{"formula": "cadmium chloride", "sg": "R3̄m", "case": "freestanding sheet, 3-layer", "measured": "bulk CdCl2 (R-3m): band gap = 6.4 eV (single crystal, near-normal-incidence reflectance)", "xc": "HSE06@PBE", "calculated band gap [eV]": 5.01}
{"formula": "(101̄0) Cu4 Ge2 Ti3 surface", "sg": "P6̄2m", "case": "thickness t = 21.2 Å", "xc": "DFT (r2SCAN)", "calculated band gap [eV]": 0.00}
{"formula": "Nb2PtGa3", "sg": "P63/mmc", "xc": "DFT-PBEsol", "calculated band gap [eV]": 0.00}
{"formula": "(110) Cs3 H6 Ir1 surface", "sg": "Fm3̄m", "case": "thickness t = 6.3 Å", "xc": "DFT (r2SCAN)", "calculated band gap [eV]": 1.97}
{"formula": "(112̄0) Ca2 Ga2 Mg2 Sr1 surface", "sg": "R3̄m", "case": "thickness t = 4.8 Å", "xc": "r²SCAN+SOC", "calculated band gap [eV]": 0.00}
{"formula": "Ga1 In1 Se2", "sg": "P1̄", "xc": "HSE12s", "calculated band gap [eV]": 0.41}
{"formula": "Ge2 Hf2 Ru3 Si1 Zr1", "sg": "Amm2", "xc": "HISS", "calculated band gap [eV]": 0.00}
{"formula": "(100) Hf1 Ir2 Sc1 surface", "sg": "I4/mmm", "case": "thickness t = 4.4 Å", "xc": "BEEF-vdW", "calculated band gap [eV]": 0.00}
{"formula": "PdNiAu6", "sg": "I4/mmm", "case": "(100) surface, 8.1 Å film", "xc": "HISS", "calculated band gap [eV]": 0.00}
{"formula": "As5 Ga1 In4", "sg": "I4/m", "measured": "In0.8Ga0.2As (alloy, zinc blende, F-43m): band gap = 0.55 eV (film, 77 K, photoluminescence)", "xc": "hybrid DFT (HSE06)", "calculated band gap [eV]": 0.00}
{"formula": "La2 O1 Sn1", "case": "(001)-cut slab, film thickness ~9 Å, plane indexed on the ordered lattice, Y replacing the outermost La atoms", "xc": "hybrid DFT (HSE06)", "calculated band gap [eV]": 0.00}
{"formula": "InBiS", "sg": "C2/m", "case": "sheet, 1 layer", "xc": "optB88-vdW", "calculated band gap [eV]": 1.30}
{"formula": "(110) Ge1 Si1 surface", "sg": "Fmmm", "case": "12.7 Å film with H-terminated surfaces", "measured": "Si0.5Ge0.5 (alloy, amorphous): optical gap = 1.43 eV (film, hydrogenated a-Si,Ge:H, about 50 at.% Ge, magnetron sputtered, Tauc plot)", "xc": "HSEsol", "calculated band gap [eV]": 1.15}
{"formula": "FeIr2", "sg": "C2/m", "case": "(001) surface, 12.1 Å film", "xc": "HSE12s", "remark": "not the ground state", "calculated band gap [eV]": 0.00}
{"formula": "Cl1 I2 Sc1", "sg": "C2/m", "case": "freestanding sheet, 1L", "xc": "HSE06+D3", "calculated band gap [eV]": 3.47}
{"formula": "(110) K1 Na2 P1 surface", "sg": "Fm3̄m", "case": "thickness t = 12.7 Å", "xc": "hybrid DFT (HSE06)", "calculated band gap [eV]": 0.93}